| Formula | Symmetry | System | Theory | Remark | Result | experiment |
|---|---|---|---|---|---|---|
| VCrPt₆ | #187 | - | HISS | - | calculated electronic band gap 0.00 eV | - |
| ZrRuIr₂ | #123 | - | optB88-vdW | - | ΔHf -0.61 eV atom⁻¹ | - |
| Fe₂InTaO₆ | #146 | - | PBEsol | - | ΔHf -1.71 eV atom⁻¹ | - |
| Zn₃P₂O₈ | #2 | -0.75% uniaxial strain along [010] | MACE-MPA-0 (machine-learned potential) | - | cell volume per atom 11.8 A^3/atom | unstrained Zn3P2O8 (C2/c): volume = 12.80 Å³/atom (diffraction) |
| GdPd2Ga3 | P6/mmm | - | PBEsol | - | magnetic moment 1.17 Bohr magnetons per atom | - |
| rock-salt InSe | Fm-3m | at 1.5 GPa | rSCAN | - | cell volume per atom 24.5 A^3/atom | - |
| GdLa₃O | #123 | - | r2SCAN | - | compression modulus 48 GPa | - |
| Cd2EuSb2 | P-3m1 | - | rMS-RPBEl | doubtful: it includes the strain energy of another functional's geometry | ΔHf -0.50 eV atom⁻¹ | - |
| AgGaTe₂ (silver gallium telluride) | #38 | - | r2SCAN | - | maximum first-shell bond length around gallium 2.885 Å | - |
| B₂NP | - | ultrathin sheet, on the lattice of B2NAs | HSE06 | - | calculated minimum direct band gap 2.713 eV | - |
| C₉H₅N | #2 | at 0.5 GPa | r²SCAN+rVV10 | - | calculated minimum direct band gap 3.115 eV | - |
| CsBe₄As₃ | #123 | - | r²SCAN+D4 | - | directional harmonic mean hole mass ⟨1/mh*⟩⁻¹ 0.278 m₀ | - |
| BaMoAsO₆ | #163 | - | HSE06 | - | magnetic moment 0.11 Bohr magnetons per atom | - |
| RbLiWO4 | P63 | - | evGW@r²SCAN | - | calculated electronic band gap 7.67 eV | - |
| Li6WO6 | R-3 | on the lattice of Li6UO6 | r2SCAN | - | lowest zone-centre optic mode frequency (negative when imaginary) 52.43 1/cm; average electronic part of the relative permittivity 3.030; mean long-wavelength refractive index 1.741; optical birefringence (extraordinary minus ordinary) -0.053 | - |
| ZrTaC₂ | #164 | - | HSE06 | - | density of states within about 0.4 eV of the Fermi energy 0.198 states/eV per atom; GH 218.3 GPa; aggregate Young's modulus Y (VRH) 524.0 GPa; elastic stiffness c11 571.2 GPa; elastic stiffness c12 142.3 GPa; elastic stiffness c13 159.5 GPa | - |
| Ca₂CoPt₃ | #12 | - | HSE06 | - | calculated electronic band gap 0.00 eV | - |
| In2Al4AsPSb4 | Cm | +1.12% shear strain between [001] and [010] | HSE06 | - | calculated minimum direct band gap 0.304 eV | - |
| Rb₂MnFeC₆N₆ | #225 | -0.5% uniaxial strain along [111] | r2SCAN | - | magnetic moment 0.06 Bohr magnetons per atom | - |
| HfSSe | C2/m | at 1.5 GPa | rev-vdW-DF2 | - | conduction-band effective mass 0.46 m₀ | - |
| K2HgSiTe4 | I-42m | +0.75% uniaxial strain along [001] | mBJ | - | conduction-band effective mass 0.42 m₀ | - |
| SnGe₃Se₃Te | #6 | +2.25% shear strain between [010] and [100] | r²SCAN+rVV10 | - | ⟨dNN⟩ 2.619 Å; d_min(Sn–first shell) 2.783 Å; maximum first-shell bond length around tin 2.914 Å | - |
| VNiBi | #194 | - | r2SCAN | not the ground state; doubtful | GH 30.02 GPa; aggregate Young's modulus Y (VRH) 81.92 GPa; ω_max(Γ) of the simulation cell 208.0 1/cm; polycrystalline Poisson's ratio ν (Hill average) 0.364; speed of sound (longitudinal, polycrystalline) 3.682 km s⁻¹; transverse sound velocity vt of the polycrystalline aggregate 1.700 km s⁻¹ | - |
| BaAl₂V₂O₈ | #147 | - | r2SCAN | - | calculated density 3.350 g/cm3; ⟨dNN⟩ 1.826 Å; unit-cell edge length a 5.509 Å; cell parameter along the c axis 7.944 Å; average V-site bond length (4 nearest neighbors) 1.787 Å | - |